[HSE06] GaSiTe (P-3m1): calculated band gap = 1.29 eV
[HSE06] ordered CsMo3Se1.5S1.5 (P-3): calculated band gap = 0.56 eV
[an optimally tuned hybrid with spin-orbit coupling] Cd2Sb3I (C2/c): calculated band gap = 1.45 eV
[HSE06] Bi2W2O9 (Pbcn): calculated band gap = 3.59 eV [experimental value: Bi2W2O9 (aurivillius-like): band gap 3.0 eV]
[evGW0] Li3VO4 (Pmn21): calculated band gap = 7.69 eV [experimental value: optical gap 3.87 eV (single crystal, UV-visible transmission edge)]
[r2SCAN+rVV10] rock-salt PbTe: calculated band gap = 1.02 eV [experimental value: band gap 0.3 eV (approximate)]
[HSE06] ZnZrSe3 (P-3m1): calculated band gap = 1.30 eV
[r2SCAN] HfV2N3 (Immm): calculated band gap = 0.00 eV
[HSE06] Cu2Zn3SiS6 (P31m): calculated band gap = 2.92 eV
[HSE06] calcium ferrite-type MgAl2O4 (Pnma): calculated band gap = 7.18 eV
[HSE06] RuBe2 (P-62m): calculated band gap = 0.00 eV [experimental value: RuBe2 (phase not stated): band gap 0 eV (a metal, no gap)]
[r2SCAN+rVV10] KPb5ScO12 (Pnma): calculated band gap = 0.86 eV
[HSE06] CaTa2F12 (P21): calculated band gap = 8.75 eV
[r2SCAN+U] MnSiO3 clinopyroxene: calculated band gap = 3.26 eV
[r2SCAN] BeAl2Si34C36 (Cm): calculated band gap = 2.22 eV
[DD-r2SCANH with spin-orbit coupling] ZnSeO3 (Pbca): calculated band gap = 7.12 eV
[HSE06] Cs7K2Ag3As2I6 (R-3m): calculated band gap = 2.12 eV
[DD-r2SCANH with spin-orbit coupling] Ag2HgGeS4 (I-42m): calculated band gap = 1.27 eV
[r2SCAN] LiSiAsTe (Pca21): calculated band gap = 1.65 eV
[HSE06] Cs2AgVTe4 (Fddd): calculated band gap = 1.14 eV
[HSE06] Nd7CO10 (P-1) (remark: 4f levels left out): calculated band gap = 4.84 eV
[r2SCAN] Ru3Nb4O14 (P42/mnm): calculated band gap = 0.00 eV
[HSE06] ZnSc2Se4 (Fd-3m): calculated band gap = 0.99 eV [experimental value: band gap 1.35 eV (powder, diffuse reflectance)]
[r2SCAN] CuGaAl2Si2O10 (Pca21): calculated band gap = 1.03 eV
[r2SCAN+rVV10] Bi2Zn2Sb4Te4Se2S5 (P-3m1): calculated band gap = 0.63 eV
[r2SCANh] EuIn15Te7Se16I (P1): calculated band gap = 1.23 eV
[G0W0 with spin-orbit coupling] ordered ZnIn2Se3.75S0.25 (R3m): calculated band gap = 1.24 eV
[r2SCAN] Ti2Ta2AlC3 (R-3m): calculated band gap = 0.00 eV
[HSE06] ordered CuIn0.75Al0.25Se2 (P1): calculated band gap = 1.11 eV [experimental value: CuIn0.75Al0.25Se2 (alloy, I-42d): band gap 1.25 eV (film, long-wavelength edge of solar-cell quantum efficiency)]
[r2SCAN+rVV10] GeS (Pm): calculated band gap = 0.35 eV [experimental value: GeS (Pnma): band gap 1.6 eV]
[r2SCAN] Ni6ScO8 (Fm-3m): calculated band gap = 0.00 eV
[r2SCAN] full-Heusler LiPd2Si: calculated band gap = 0.00 eV